{"compound": "rhombohedral indium monoselenide", "system": "free-standing 2D crystal, 2L", "method": "r²SCAN+D3(BJ)", "E_vac − E_CBM [eV]": 4.49, "experiment": "InSe (layered, R3m): electron affinity 4.45 eV (few layers)"}
{"compound": "palladium", "space_group": "Fm3̄m", "system": "neutral O at an interstitial site (Oᵢ), 27-atom simulation cell, with respect to the elemental phases", "method": "MACE-MPA-0 (machine-learned potential)", "defect formation energy [eV]": 1.25}
{"compound": "TlSe-type InTlTe₂", "space_group": "I4/mcm", "system": "(101) surface, 8.1-Å-thick slab", "method": "optB88-vdW", "remark": "doubtful: the cells may differ in a second way, such as a distortion that only some of them made, so their differences needn't come from the stated change", "E_vac − E_CBM [eV]": 3.50}
{"compound": "Bi₂Sb₂SeSTe₄", "system": "free-standing 2D crystal", "method": "HSE06 hybrid DFT", "computed band gap Eg [eV]": 1.11}
{"compound": "PdAu7", "space_group": "Fm-3m", "method": "EAM (force field)", "compression modulus [GPa]": 171}
{"compound": "2H-SnS2", "space_group": "P-3m1", "system": "sheet, 4 layers", "method": "HSE06@PBE", "valence band maximum below the vacuum level [eV]": 7.18, "experiment": "SnS2 (P-3m1): ionisation energy 6.44 eV (single crystal, 300 K, slight surface contamination, possible band bending, XPS)"}
{"compound": "titanium monosilicide", "space_group": "Cmmm", "system": "(010) surface, 4.2-Å-thick slab", "method": "DFT (PBE)", "electronic density of states near the Fermi level (within about 0.2 eV) [states/eV per atom]": 0.561}
{"compound": "InSbTe3", "system": "sheet", "method": "DFT (PBEsol)", "a-axis lattice constant [Å]": 4.241, "mean nearest-neighbour distance [Å]": 2.960, "thickness t measured between outermost atomic centres [Å]": 7.067, "average nearest-neighbor distance around In (CN = 6) [Å]": 2.994}
{"compound": "AgSe", "space_group": "F4̄3m", "system": "(110) surface, 6.3-Å-thick slab", "method": "DFT (PBE)", "electronic density of states near the Fermi level (within about 0.2 eV) [states/eV per atom]": 1.392}
{"compound": "WMoS₂Se₂", "space_group": "Cm", "method": "PET-OMat-S+D3(BJ) (machine-learned potential)", "E_f [eV per atom]": -0.79}
{"compound": "rock salt aluminum arsenide", "system": "neutral vacancy on the Al sublattice (V_Al), calculated in a cell of 54 atoms", "method": "DFT (PBEsol)", "electronic density of states near the Fermi level (within about 0.4 eV) [states/eV per atom]": 0.403}
{"compound": "RhIrO4", "space_group": "Cmmm", "system": "neutral O interstitial, 24-atom cell, from the pure elements", "method": "r2SCAN meta-GGA", "remark": "doubtful: it includes the strain energy of another functional's geometry", "defect formation energy [eV]": 3.46}
{"compound": "ordered Hf₀.₅Ti₀.₅S₂", "space_group": "P2/m", "system": "free-standing 2D crystal, 1-layer", "method": "PBE+D3(BJ)", "directionally averaged hole effective mass (harmonic mean) [m₀]": 0.193}
{"compound": "NbSiC₂", "space_group": "P3m1", "method": "DFT-LDA", "a-axis lattice constant [Å]": 3.180, "length of lattice vector c [Å]": 10.90}
{"compound": "CdSnGe₂Te₂", "space_group": "R3m", "system": "free-standing 2D crystal, 1-layer", "method": "MACE-MPA-0 (machine-learned potential)", "remark": "doubtful: it includes the strain energy of another functional's geometry", "E_f [eV per atom]": -0.04}
{"compound": "fluorite-type CoSi2", "space_group": "Fm-3m", "system": "(110) surface, 9.4 Å film", "method": "DFT (PBE)", "work function φ [eV]": 4.72, "experiment": "CoSi2 (Fm-3m): work function 4.4 eV (approximate mid-value of reported values)"}
{"compound": "beta-silicon nitride", "system": "(0001) surface, 7.3-Å-thick slab", "method": "rVV10", "valence band maximum below the vacuum level [eV]": 5.92}
{"compound": "TaTe4", "space_group": "P4/mcc", "system": "(110) surface, 18.4 Å film", "method": "r2SCAN meta-GGA", "surface energy [J m-2]": 0.21}
{"compound": "rock-salt InN", "space_group": "Fm-3m", "system": "(110) surface, 11.5 Å film", "method": "PET-OMat-S (machine-learned potential)", "surface energy [J m-2]": 1.41}
{"compound": "Y₂Sc₂Si₂O₉F", "space_group": "P1", "system": "dopant pair: middle", "method": "DFT (PBEsol)", "net magnetic moment of the simulation cell (spin only) [μB]": 1.944, "maximum local spin moment [μB]": 0.350}
{"compound": "Cr₃Mo₃Si₂", "space_group": "R32", "method": "r2SCAN meta-GGA", "remark": "doubtful: it includes the strain energy of another functional's geometry", "E_f [eV per atom]": -0.18}
{"compound": "Li₂TaNbO₆", "space_group": "R3", "method": "DFT (PBEsol)", "highest phonon frequency at q = 0 for the cell used in the calculation [1/cm]": 891.6, "LiNbO₃–LiTaO₃ mixing energy (R3c endmembers as reference) [meV per atom]": 1.800}
{"compound": "PdZnAl₄", "space_group": "I222", "system": "neutral vacancy on the Pd sublattice (V_Pd), -1.2% biaxial strain in the (100) plane, 24-atom supercell", "method": "AM05", "electronic density of states near the Fermi level (within about 0.4 eV) [states/eV per atom]": 0.356}
{"compound": "ZrWN2", "space_group": "P-6m2", "system": "(11-20) surface, 5.5 Å film", "method": "r2SCAN meta-GGA", "electronic density of states near the Fermi level (within about 0.2 eV) [states/eV per atom]": 0.199}